First-principles data

- AlGaN2 (P3m1), superlattice with a 3 + 3 repeat: HSE06@PBE calculated band gap 3.71 eV
- Co2NiPtCu4 (P4mm), superlattice with a 1 + 1 repeat: PET-OMat-S (machine-learned potential) elastic constant C44 101.6 GPa, Poisson's ratio (Hill average) 0.317, longitudinal speed of sound in a polycrystal 4.920 km/s, transverse speed of sound in a polycrystal 2.546 km/s, elastic Debye temperature 370.3 K
- Al2PBr (Pmn21): revTPSS (remark: doubtful: it includes the strain energy of another functional's geometry) formation energy -0.28 eV/atom
- fcc Pb: LAK volume 35.1 Å³/atom; vs experiment: volume 30.33 Å³/atom (diffraction)
- Mg2ZnCdHg2Te6 (Pmm2), superlattice with a 1 + 1 repeat: DFT-r2SCAN density 5.726 g/cm³, mean distance to the nearest neighbour 2.778 Å, lattice constant a 4.567 Å, lattice constant b 4.575 Å, lattice constant c 19.34 Å, mean distance from Cd to its 4 nearest neighbours 2.833 Å
- TaSSe, 2D form: PBE+D3(BJ) formation energy -0.87 eV/atom
- AuCuSn (I4/mmm): MACE-MPA-0 (machine-learned potential) volume 18.9 Å³/atom
- Cs2AgAuO2 (C2/m), superlattice with a 1 + 1 repeat: r2SCAN+D3(BJ) mean electron effective mass 0.92 m_e
- Ce2TeI2, 2D form: PBE+D3(BJ) work function 3.79 eV
- AlInGa2Sb4 (Pm), 1 + 1 superlattice: PET-OMat-S (machine-learned potential) bulk modulus 42 GPa
- TaNbPSbS2 (Cm), 1 + 1 superlattice: MS2 (remark: doubtful: it includes the strain energy of another functional's geometry) formation energy -0.64 eV/atom
- Y3SiGeF (P-4m2), superlattice with a 2 + 2 repeat: DFT-PBE density of states within about 0.4 eV of the Fermi level 0.683 states/eV per atom
- NaLiSb2Se4 (Pmm2), superlattice with a 1 + 1 repeat: DFT-r2SCAN density 4.950 g/cm³, lattice constant a 4.052 Å, lattice constant b 5.753 Å, lattice constant c 8.479 Å, mean distance from Li to its 6 nearest neighbours 2.940 Å, mean distance from Na to its 6 nearest neighbours 2.961 Å
- NbMoN2 (P-3m1): DFT-PBE lattice constant a 2.896 Å, lattice constant c 5.767 Å, density 8.598 g/cm³, mean distance to the nearest neighbour 2.199 Å, mean distance from Mo to its 6 nearest neighbours 2.190 Å
- PdPtGeSi (Pmc21), superlattice with a 1 + 1 repeat: revPBE density of states within about 0.4 eV of the Fermi level 0.258 states/eV per atom
- Cd2TeSe (P63mc): PET-OMat-S (machine-learned potential) formation energy -0.53 eV/atom
- Fe2Sb2PS (Pm): DFT-PBEsol mean distance from Fe to its 6 nearest neighbours 2.386 Å
- MgZnCd2Se4 (Pc), superlattice with a 2 + 2 repeat: HSE06@PBE calculated band gap 1.86 eV
- BiSbS3, sheet, two layers, turned 180°, S over S: PBE+D3(BJ) (remark: doubtful) electron affinity 5.27 eV
- YHO2 (P21/m): MACE-MPA-0 (machine-learned potential) volume 11.4 Å³/atom
- Zn2PBr, 2D form, 2L, parallel orientation, Br eclipsing Br: PET-OMat-S+D3(BJ) (machine-learned potential) binding energy of the two layers 0.271 J/m²
- Nb2MoWS2Se6 (Pm), superlattice with a 2 + 2 repeat: r2SCAN+rVV10 density 6.673 g/cm³, mean distance to the nearest neighbour 2.502 Å, lattice constant a 5.812 Å, lattice constant b 3.359 Å, lattice constant c 25.58 Å, β of the conventional cell 90.00 °
- CrMo (Cmmm), superlattice with a 3 + 3 repeat: DFT-PBEsol density 9.184 g/cm³, mean distance to the nearest neighbour 2.486 Å, lattice constant a 3.015 Å, lattice constant b 4.271 Å, lattice constant c 12.46 Å, mean distance from Cr to its 8 nearest neighbours 2.531 Å
- KLiTa2O6 (R3): DFT-PBE (remark: doubtful) hole mass (harmonic mean over directions) 1.873 m_e